Calculated properties

1. BaZn₃Ga (space group I4mm, no. 107), (100)-oriented surface, d_slab = 6.7 Å: HSE06 (remark: doubtful: it includes the strain energy of another functional's geometry) specific surface energy 0.7 J/m^2
2. YbPdIr (space group Imma, no. 74): SevenNet-l3i5 (machine-learned potential) formation enthalpy -0.6 eV per atom
3. YbNiC2 (space group Amm2): GAM (remark: 4f moments left out) density of electronic states g(E) within roughly 0.4 eV on either side of the Fermi level 0.171 states/eV per atom, maximum spin magnetic moment on a single atom 0.000 μ_B
4. CaZn₂Al₂ (space group P4/nmm, no. 129): r2SCAN density of electronic states g(E) within roughly 0.4 eV on either side of the Fermi level 0.321 states/eV per atom
5. SrVAlS₄ (space group P4/nbm, no. 125): HISS K0 38 GPa
6. Sn5Ge11 (space group Pm), Si substituting for Sn (site 5 of 5), 1 in 10: SOGGA (remark: doubtful: it includes the strain energy of another functional's geometry) substitutional energy -0.1 eV
7. In3Al3PAs5 (space group Pm), Si substituting for Al (next to 3 As and 1 P), 1 in 6: r2SCAN theoretical gap between the highest occupied and lowest unoccupied levels 0.000 eV
8. As₂O₃, neutral O monovacancy (VO) (site 1 of 3) in a sheet, simulation box of 20 atoms: LDA ionisation energy 5.5 eV
9. Ge₇S₂SeTe₄ (space group Cm, no. 8), Sb incorporated on the Te sublattice (SbTe) (site 4 of 4), 1 of 12 replaced: PET-OMAD-S (machine-learned potential) (remark: doubtful: the cells may differ in a second way, such as a distortion that only some of them made, so their differences needn't come from the stated change) substitutional energy 0.8 eV
10. Mg3AuAg2, (101) film, about 9 Å thick ({310} on the underlying cubic axes), with Cd for the outermost Ag: PBEsol density of electronic states g(E) within roughly 0.2 eV on either side of the Fermi level 0.398 states/eV per atom
11. CrPdAgAu (space group Pmmm, no. 47): PBEsol average volume per atom 16 A^3/atom
12. FePt₃Ga (space group C2/c, no. 15), (001)-oriented surface, d_slab = 8.7 Å: r2SCAN electron work function 5.0 eV
13. Ba7Al13 (space group P-3m1), Sr substituting for Ba (site 2 of 4), 1 in 14: PBEsol density of electronic states g(E) within roughly 0.4 eV on either side of the Fermi level 0.484 states/eV per atom
14. Sc₂NiZn₃ (space group R-3m, no. 166), neutral Sc-on-Zn antisite defect (ScZn), simulation box of 24 atoms: r2SCAN density of electronic states g(E) within roughly 0.4 eV on either side of the Fermi level 0.720 states/eV per atom
15. Hf5ZrZn2P2 (space group Cm): BLYP density of electronic states g(E) within roughly 0.4 eV on either side of the Fermi level 0.697 states/eV per atom
16. Nb₄WMo₅ (space group P4/mmm, no. 123), (110)-oriented surface, d_slab = 6.8 Å: r2SCAN specific surface energy 3.0 J/m^2
17. La₂PAs (space group R-3m, no. 166): r2SCAN cell length a 4.335 Å, unit-cell parameter c 21.25 Å, density 5.528 g/cc, mean nearest-neighbour distance 3.055 Å, minimum atomic pair distance r_min 3.044 Å
18. Fe3InPb2 (space group Cmmm): r2SCAN total magnetic moment per atom 1.3 Bohr magnetons per atom
19. Ca2Au3InAl4 (space group P-4m2), neutral In interstitial, 30-atom cell, from the pure elements: r2SCAN formation energy 1.3 eV
20. 2H delafossite AgAlO₂, In incorporated on the Al sublattice (InAl), 1 of 8 replaced: HSE06 theoretical largest gap near EF 2.698 eV, theoretical gap between the highest occupied and lowest unoccupied levels 2.698 eV; vs expt.: undoped AgAlO2 (Pna21): band gap = 2.83 eV
21. CdSn7O8 (space group Amm2), neutral Sn vacancy (site 5 of 5), 32-atom cell: r²SCAN+D3(BJ) theoretical largest gap near EF 0.210 eV, theoretical gap between the highest occupied and lowest unoccupied levels 0.000 eV
22. SrAg₂GeS₄ (space group I222, no. 23): PBEsol formation enthalpy -0.8 eV per atom
23. AlNiTe₂Br₂ (space group P-1, no. 2): rev-vdW-DF2 average volume per atom 25 A^3/atom
24. LuMnRuSi₂ (space group I-4m2, no. 119): HSE06 theoretical Eg 0.0 eV
25. Zr3Ti3Ge2Si (space group P31m), neutral Ge vacancy, 27-atom cell, from the pure elements: r2SCAN formation energy 4.3 eV
26. Ge₃Si₂C (space group P3m1, no. 156): PET-OMAD-S (machine-learned potential) isotropic shear modulus μ (Hill approximation) 50.84 GPa, E_Hill 128.5 GPa, single-crystal elastic constant C11 152.3 GPa, single-crystal elastic constant C12 51.56 GPa, single-crystal elastic constant C13 53.71 GPa, single-crystal elastic constant C33 201.2 GPa
27. Mg₂In₅Bi (space group Pbam, no. 55), (100)-oriented surface, d_slab = 6.8 Å: HSE06 theoretical Eg 0.0 eV
28. NbPd₂ (space group Immm, no. 71), (010)-oriented surface, d_slab = 11.7 Å: TASK density of electronic states g(E) within roughly 0.2 eV on either side of the Fermi level 0.735 states/eV per atom
29. BaAu₂SnSb (space group I-4m2, no. 119): LDA density of electronic states g(E) within roughly 0.2 eV on either side of the Fermi level 0.366 states/eV per atom
30. BeCuS₂ (space group P-4m2, no. 115): LDA density of electronic states g(E) within roughly 0.4 eV on either side of the Fermi level 0.480 states/eV per atom
31. Nb2AlC MAX phase (space group P63/mmc), Ca substituting for Nb, 1 in 16: r2SCAN substitutional energy 2.2 eV
32. Fe₉PtPd₂ (space group P-3m1, no. 164), (0001)-oriented surface, d_slab = 6.4 Å: r2SCAN (remark: doubtful: it includes the strain energy of another functional's geometry) specific surface energy 2.0 J/m^2